DFT (PBEsol) predicts that ordered Ba$_{0.5}$Sr$_{0.5}$TiO$_{3}$ in Pm, No. 6 has an a-axis lattice constant of 3.961 Å, a unit cell dimension b of 3.931 Å, a c of 7.913 Å, a density of 5.617 g/cc, an average nearest-neighbor distance of 2.064 Å and a β (conventional cell) of 90.14 °. DFT (PBEsol) gives ordered InGa$_{0.5}$Al$_{0.5}$O$_{3}$ in P-6m2, No. 187 (ε$_{biax}$ = -1.5% in the (0001) plane) an a-axis lattice constant of 3.240 Å, a c of 12.12 Å, a density of 6.364 g/cc, an average nearest-neighbor distance of 1.957 Å, a distance from aluminum to the closest atom in its first coordination shell of 1.871 Å and a first-shell Al bond distance (max.) of 1.888 Å. DFT (LDA) gives CdHgTe2 in P4/mmm (+0.75% uniaxial strain along [001]) an a-axis lattice constant of 4.203 Å, a c of 5.995 Å, a density of 8.909 g/cc, an average nearest-neighbor distance of 2.972 Å, a distance from cadmium to the closest atom in its first coordination shell of 2.972 Å and a first-shell Cd bond distance (max.) of 2.998 Å. PBE+D3(BJ) predicts that In$_{3}$NSb$_{2}$ in Immm, No. 71 has an a-axis lattice constant of 3.260 Å, a unit cell dimension b of 5.388 Å, a c of 15.40 Å, a density of 7.391 g/cc, an average nearest-neighbor distance of 2.579 Å and a distance from indium to the closest atom in its first coordination shell of 2.292 Å. DFT (PBE) predicts that Ga$_{16}$Ni$_{7}$Tm$_{6}$ in Fm-3m, No. 225 has an a-axis lattice constant of 12.38 Å. DFT (r2SCAN) predicts that LaSbSc$_{2}$O$_{6}$ in R32, No. 155 (P = 8 GPa) has an a-axis lattice constant of 5.662 Å, a c of 13.53 Å, a density of 5.921 g/cc, an average nearest-neighbor distance of 2.101 Å, a distance from scandium to the closest atom in its first coordination shell of 2.045 Å and a first-shell Sc bond distance (max.) of 2.091 Å. DFT (PBEsol) predicts that ordered W$_{0.75}$Mo$_{0.25}$O$_{3}$ in P4mm, No. 99 (P = 8 GPa) has an a-axis lattice constant of 7.415 Å, a c of 3.869 Å, a density of 6.552 g/cc, a first-shell Mo bond distance (max.) of 1.870 Å and a volume strain ε$_{V}$ of -4.353 %. DFT (PBE) gives Ni$_{3}$Pt$_{5}$ in Cmm2, No. 35 (ε$_{biax}$ = -1% in the (100) plane) an a-axis lattice constant of 5.504 Å, a unit cell dimension b of 7.544 Å, a c of 5.372 Å, a density of 17.15 g/cc, an average nearest-neighbor distance of 2.605 Å and a distance from nickel to the closest atom in its first coordination shell of 2.560 Å. DFT (PBE) predicts that ZnCd$_{2}$Te$_{3}$ in I-4m2, No. 119 (ε$_{biax}$ = -3% in the (001) plane) has an a-axis lattice constant of 4.420 Å, a c of 20.10 Å, a density of 5.690 g/cc, an average nearest-neighbor distance of 2.749 Å, a distance from zinc to the closest atom in its first coordination shell of 2.676 Å and a first-shell Zn bond distance (max.) of 2.676 Å. DFT (PBE) gives SnSi2O6 in C222 (at 4 GPa) an a-axis lattice constant of 5.228 Å, a unit cell dimension b of 9.296 Å, a density of 3.152 g/cc and an average nearest-neighbor distance of 1.657 Å. rev-vdW-DF2 predicts that ordered MoS$_{0.5}$Te$_{1.5}$ in P-3m1, No. 164 (ε$_{biax}$ = -1.5% in the (0001) plane) has an a-axis lattice constant of 3.388 Å, a c of 27.50 Å, a density of 7.374 g/cc, an average nearest-neighbor distance of 2.624 Å, a distance from molybdenum to the closest atom in its first coordination shell of 2.446 Å and a first-shell Mo bond distance (max.) of 2.724 Å. DFT (PBE) gives La$_{4}$N$_{3}$F$_{3}$ in P2/m, No. 10 (ε$_{biax}$ = -3% in the (001) plane) an a-axis lattice constant of 6.297 Å, a unit cell dimension b of 3.808 Å, a c of 7.389 Å, a density of 6.142 g/cc, an average nearest-neighbor distance of 2.433 Å and a distance from lanthanum to the closest atom in its first coordination shell of 2.279 Å. DFT (PBE) predicts that In$_{6}$SbAs$_{2}$P$_{3}$ in P31m, No. 157 (ε$_{biax}$ = -2% in the (0001) plane) has an a-axis lattice constant of 7.356 Å, a c of 7.216 Å, a density of 5.172 g/cc, an average nearest-neighbor distance of 2.608 Å, a distance from arsenic to the closest atom in its first coordination shell of 2.615 Å and a first-shell As bond distance (max.) of 2.687 Å. In experiments on Ag3Sb (dyscrasite) at ambient pressure, the density is 9.74 g/cm³ (natural mineral). DFT (PBEsol) gives Ag3Sb in Pm-3m (at 15 GPa) an a-axis lattice constant of 4.054 Å, a density of 11.10 g/cc, an average nearest-neighbor distance of 2.866 Å, a distance from antimony to the closest atom in its first coordination shell of 2.866 Å, a first-shell Sb bond distance (max.) of 2.866 Å and a volume strain ε$_{V}$ of -10.37 %. DFT (LDA) gives CoNi3GeSi3 in Pm (-1.2% biaxial strain in the (001) plane) an a-axis lattice constant of 5.114 Å, a unit cell dimension b of 3.186 Å, a c of 5.718 Å, a density of 6.986 g/cc, an average nearest-neighbor distance of 2.247 Å and a distance from silicon to the closest atom in its first coordination shell of 2.225 Å. DFT (PBE) predicts that wurtzite SnC in P63mc has an a-axis lattice constant of 3.591 Å, a c of 5.880 Å, a density of 6.611 g/cc, an average nearest-neighbor distance of 2.199 Å, a distance from carbon to the closest atom in its first coordination shell of 2.199 Å and a first-shell C bond distance (max.) of 2.209 Å. DFT (PBE) predicts that SnTiPbSrO$_{6}$ in R3m, No. 160 (uniaxial strain ε = -0.75% along [0001]) has an a-axis lattice constant of 5.712 Å, a c of 13.96 Å, a density of 7.037 g/cc, an average nearest-neighbor distance of 2.130 Å, a distance from strontium to the closest atom in its first coordination shell of 2.787 Å and a first-shell Sr bond distance (max.) of 2.918 Å. DFT (PBE) predicts that HgNi$_{5}$Nd in Pnma, No. 62 has an a-axis lattice constant of 8.207 Å, a unit cell dimension b of 4.882 Å and a c of 10.37 Å. DFT (PBE) gives titanium orthosilicate (TiSiO$_{4}$) in F-43m, No. 216 (P = 5 GPa) an a-axis lattice constant of 7.842 Å, a density of 1.928 g/cc, an average nearest-neighbor distance of 1.640 Å and a ⟨d$_{NN}$⟩ (Ti site, 4-fold coordination) of 1.784 Å. As measured, unstrained Ni (cubic close-packed, Fm-3m) has a density of 8.902 g/cm³ (298 K). As measured, unstrained Ni (α, hcp, P63/mmc) has a = 2.5, c = 4.09 Å. DFT (PBEsol) predicts that hexagonal close-packed nickel (ε$_{biax}$ = -1.5% in the (0001) plane) has an a-axis lattice constant of 2.410 Å, a c of 4.057 Å, a density of 9.552 g/cc, an average nearest-neighbor distance of 2.410 Å, a distance from nickel to the closest atom in its first coordination shell of 2.410 Å and a first-shell Ni bond distance (max.) of 2.460 Å. DFT (PBEsol) gives Sb$_{2}$Te in Cmce, No. 64 (P = 6 GPa) an a-axis lattice constant of 4.271 Å, a unit cell dimension b of 13.10 Å, a c of 11.26 Å, a density of 7.825 g/cc, an average nearest-neighbor distance of 2.855 Å and a ⟨d$_{NN}$⟩ (Te site, 5-fold coordination) of 3.040 Å. PBE+D3(BJ) predicts that ordered WSe$_{1.5}$Te$_{0.5}$ in Imm2, No. 44 (ε$_{biax}$ = -3.6% in the (010) plane) has an a-axis lattice constant of 3.213 Å, a unit cell dimension b of 26.73 Å, a c of 5.553 Å, a density of 10.20 g/cc, an average nearest-neighbor distance of 2.549 Å and a distance from selenium to the closest atom in its first coordination shell of 2.516 Å. DFT (r2SCAN) gives a freestanding sheet of Bi$_{3}$SbTe$_{6}$ (uniaxial strain of +2% parallel to the shortest primitive vector) an a-axis lattice constant of 4.456 Å, a unit cell dimension b of 7.553 Å, a z$_{max}$ − z$_{min}$ of the atomic positions of 7.465 Å and an in-plane transverse strain of -0.470 %. DFT (PBE) gives GaAl$_{2}$La$_{3}$O$_{9}$ in P-3m1, No. 164 an a-axis lattice constant of 5.436 Å, a c of 6.661 Å, a density of 6.666 g/cc and an average nearest-neighbor distance of 2.066 Å. DFT (PBE) predicts that ordered Cs$_{0.5}$Rb$_{0.5}$I$_{4}$ in Pc, No. 7 (ε$_{biax}$ = +1% in the (001) plane) has an a-axis lattice constant of 10.83 Å, a unit cell dimension b of 9.226 Å, a c of 11.39 Å, a density of 3.892 g/cc, an average nearest-neighbor distance of 3.104 Å and a distance from iodine to the closest atom in its first coordination shell of 2.834 Å. DFT (PBEsol) gives CuGdSrO$_{4}$ in I4mm, No. 107 an a-axis lattice constant of 3.763 Å, a c of 12.16 Å, a density of 7.183 g/cc and an average nearest-neighbor distance of 2.060 Å. Experimentally, Ti3C2Ge (P63/mmc) at ambient pressure has a = 3.09, c = 17.764 Å (powder X-ray diffraction) and a density of 5.55 g/cm³. DFT (r2SCAN) gives 312 MAX phase Ti$_{3}$C$_{2}$Ge (P = 1.5 GPa) an a-axis lattice constant of 3.082 Å, a c of 17.77 Å, a density of 5.461 g/cc, an average nearest-neighbor distance of 2.210 Å, a distance from germanium to the closest atom in its first coordination shell of 2.737 Å and a first-shell Ge bond distance (max.) of 3.082 Å. DFT (PBEsol) predicts that ordered Ge$_{0.1}$Si$_{0.9}$ in R3m, No. 160 (uniaxial strain ε = -1.6% along [0001]) has an a-axis lattice constant of 3.871 Å, a c of 46.47 Å, a density of 2.688 g/cc, an average nearest-neighbor distance of 2.339 Å, a distance from germanium to the closest atom in its first coordination shell of 2.372 Å and a first-shell Ge bond distance (max.) of 2.378 Å. DFT (PBE) gives MoTi in Cmmm, No. 65 an a-axis lattice constant of 3.178 Å, a unit cell dimension b of 4.663 Å, a c of 4.304 Å, a density of 7.487 g/cc and an average nearest-neighbor distance of 2.675 Å. DFT (PBE) predicts that Na3PS2Se2 in Fmm2 has an a-axis lattice constant of 9.755 Å, a unit cell dimension b of 10.63 Å, a c of 7.327 Å, a density of 2.814 g/cc and an average nearest-neighbor distance of 2.411 Å. In the lab, unstrained Ti2O (hexagonal, P-3m1) shows a = 2.959, c = 4.845 Å and a density of 5 g/cm³ (X-ray density). DFT (PBE) gives anti-CdI2-type dititanium oxide (ε$_{biax}$ = -3% in the (0001) plane) an a-axis lattice constant of 2.890 Å, a c of 4.910 Å, a density of 5.224 g/cc, an average nearest-neighbor distance of 2.135 Å, a distance from oxygen to the closest atom in its first coordination shell of 2.135 Å and a first-shell O bond distance (max.) of 2.135 Å. PBE+D3(BJ) predicts that AlB$_{6}$N$_{7}$ in Fmm2, No. 42 has an a-axis lattice constant of 6.459 Å, a unit cell dimension b of 18.31 Å, a c of 4.461 Å, a density of 2.391 g/cc and an average nearest-neighbor distance of 1.466 Å.